formula; space group; functional; result; measured
tetragonal Ga1 La1 Ni1 Rh1 Sb1; #129; r2SCAN meta-GGA; DOS at EF 0.60 per eV per atom; -
CuSbS2; C2/c; HSE06 hybrid DFT; "computed min. direct gap 1.99 eV; computed electronic band gap Eg with SOC included 1.89 eV; computed smallest direct gap including spin–orbit coupling (SOC) 1.97 eV"; CuSbS2 (Pnma): smallest direct gap 1.6 eV (300 K, optical absorption), optical gap 1.4 eV (taken as an indirect edge, at an unstated temperature, by diffuse reflectance, on a powder)